DFT results

Q: What does DFT-r2SCAN give for Ba₂Nb₂O₇ (space group #63) (gap: own, wavelength: 589, thickness: 500)?
A: The calculated absorption onset relative to the band gap is 0.46 eV, the calculated Kane energy at the minimum direct band gap is 0.03 eV, the optical constant n at 589 nm is 2.20 and the birefringence at 589 nm is 0.104.

Q: What does DFT-r2SCAN give for CuCd₂GaTe₄ (space group #121) (gap: own, wavelength: 589, thickness: 500)?
A: The calculated absorption onset relative to the band gap is 0.03 eV, the calculated Kane energy at the minimum direct band gap is 9.00 eV, the optical constant n at 589 nm is 3.48 and the birefringence at 589 nm is 0.114.

Task: estimate the an independent-particle absorption spectrum (r²SCAN, shifted to HSE06's gap) result for 2H-MoTe2 (space group P63/mmc).
Answer: calculated absorption onset relative to the band gap 0.31 eV, birefringence at 589 nm 1.057 and optical constant n at 589 nm 4.93
In experiments on it, the size of the birefringence is 1.54 (roughly, negative, for light of 1,550 nm, by spectroscopic ellipsometry, on exfoliated multilayer flakes) and the refractive index is 4.9 (2H, single crystal, in the basal plane, 77 K, long-wavelength limit, n-type).

Task: estimate the an independent-particle absorption spectrum (r²SCAN+rVV10, shifted to HSE06's gap) result for Ge₂SeS₂ (space group #9) (gap: HSE06, wavelength: 589, thickness: 500).
Answer: calculated absorption onset relative to the band gap 0.33 eV, optical constant n at 589 nm 2.82 and birefringence at 589 nm 0.622

Q: What does an independent-particle absorption spectrum (r²SCAN, shifted to HSE06's gap) give for Pb₃ZnNb₂O₉ (space group #8) (gap: HSE06, wavelength: 589, thickness: 500)?
A: The calculated absorption onset relative to the band gap is 0.53 eV, the optical constant n at 589 nm is 2.45 and the birefringence at 589 nm is 0.100.
In experiments on Pb3ZnNb2O9 (perovskite), the refractive index is 2.5 (single crystal, at 632.8 nm, in the basal plane, 293 K). In experiments on Pb3ZnNb2O9 (rhombohedral, R3m), the size of the birefringence is 0.013 (single crystal, 298 K, optically positive, no applied field).

Task: estimate the DFT-r2SCAN result for Sc₂(SeO₃)₂(SeO₄) (space group #14) (gap: own, wavelength: 266, thickness: 500).
Answer: calculated absorption onset relative to the band gap 0.09 eV, calculated Kane energy at the minimum direct band gap 0.03 eV, optical constant n at 266 nm 2.04 and birefringence at 266 nm 0.226

Q: What does an independent-particle absorption spectrum (r²SCAN+rVV10, shifted to HSE06's gap) give for Tl2MgSnTe4 (space group I-42m)?
A: The calculated absorption onset relative to the band gap is 0.70 eV, the birefringence at 589 nm is 0.233 and the optical constant n at 589 nm is 4.21.

Q: What does an independent-particle absorption spectrum (r²SCAN, shifted to HSE06's gap) give for Cu2BeSiTe4 (space group I-42m)?
A: The calculated absorption onset relative to the band gap is 0.33 eV, the birefringence at 589 nm is 0.448 and the optical constant n at 589 nm is 3.24.